Calculated properties

Formula; Space group; experiment; Functional; Cell volume per atom [Å³ per atom]
CoRu4Ir4; I4/mmm; -; r²SCAN; 13.6
Y4GeSbSe2; P2/m; -; r²SCAN+rVV10; 25.8
C17H12BrNO; P-1; -; r²SCAN+rVV10; 10.0
TlCu3Co4O12; Im-3; -; r²SCAN+U; 8.9
SrZn2InGe; I4mm; -; r²SCAN; 22.1
CeTaO4; I4_1/a; CeTaO4 (P21/c): volume = 13.36 Å³/atom (diffraction); r²SCAN+U; 13.8
Ca16Mg12Ga; Cm; -; r²SCAN; 32.2
Sr6Au2P; Pnnm; -; r²SCAN; 41.4
MoRuZn; I4mm; -; r²SCAN; 14.2
NbP4O12; C2/c; -; r²SCAN; 13.2
BiVO(PO4); P-1; -; r²SCAN+U; 12.9
Lu3GaSe2; Immm; -; r²SCAN; 22.9